[PBE] SrTiO3 [Amm2]: average volume per atom = 12 Å3/atom [experimental value: SrTiO3 (Pm-3m): volume 11.91 Å³/atom (diffraction)]
[PBE+D3] anatase-type SnO2 [I41/amd]: average volume per atom = 14 Å3/atom [experimental value: SnO2 (P42/mnm): volume 11.92 Å³/atom (diffraction)]